Compound & Symmetry & System & Theory & Remark & Result & experiment \\
\hline
In6P5As & No. 21 & - & GFN1-xTB (tight binding) & - & elastic Debye temperature 248.8 K & - \\
pyrite-type IrO2 & - & under biaxial strain of +2% in the (111) plane & GGA-PBEsol & without LO-TO splitting & highest zone-center phonon 684 cm⁻¹ & unstrained IrO2 (rutile, P42/mnm): highest zone-centre phonon = 752 cm⁻¹ (Raman scattering) \\
LiAgCl2 & No. 123 & - & PBEsol+SOC & - & hole mass (harmonic mean over directions) 0.652 m_e & - \\
Sc4In2AlN7 & No. 160 & uniaxial strain ε = +1.5% along [0001] & GGA-PBE & - & volume 11.6 Å³ per atom & - \\
Ni4HgGe & No. 187 & - & LAK & - & density of states within about 0.2 eV of the Fermi level 0.661 states/eV per atom & - \\
MoSTe & No. 156 & under biaxial strain of +1% in the (0001) plane & DFT-LDA & - & density of states within about 0.4 eV of the Fermi level 0.113 states/eV per atom & - \\
TaNb2N3 & No. 11 & +2% axial strain along [001] at fixed cross-section & PET-OMat-S (machine-learned potential) & - & energy relative to the unstrained cell 5.222 meV/atom; uniaxial stress, positive in tension 7.370 GPa & - \\
MnFe2Co & P-6m2 & - & GGA-PBE & doubtful & magnetic moment 0.59 μB per atom & - \\
Ni10Zn3Si3 & No. 38 & - & MACE-MPA-0 (machine-learned potential) & - & volume 11.4 Å³ per atom & - \\
Pd3Ag3Sn2 & No. 25 & under biaxial strain of -0.8% in the (100) plane & r²SCAN & - & longest distance from Ag to its first shell of neighbours 2.993 Å; strain normal to the (100) plane 0.852 % & - \\
CdSiAsCl & No. 156 & - & DFT-LDA & - & volume 24.0 Å³ per atom & - \\
Cd2Zn3Se2Te3 & No. 8 & - & Stillinger-Weber (force field) & - & bulk modulus 57 GPa & - \\
SnReS2Se2 & No. 187 & - & GGA-PBEsol & - & density of states within about 0.2 eV of the Fermi level 0.486 states/eV per atom & - \\
Mo4O5 & No. 87 & - & PET-OMAD-S (machine-learned potential) & doubtful: the cell's symmetry or starting geometry may have kept it from a lower structure & lowest optical phonon at the zone centre (negative if imaginary) 65.68 cm⁻¹ & - \\
Ru2N & No. 166 & - & PET-MAD-S 1.6 (machine-learned potential) & - & volume 10.9 Å³ per atom & - \\
SrGa2Se4 & No. 66 & +2.4% biaxial strain parallel to (010), zero out-of-plane strain & MACE-MPA-0 (machine-learned potential) & - & energy relative to the unstrained cell 8.434 meV/atom; mean in-plane stress, positive in tension 1.876 GPa & - \\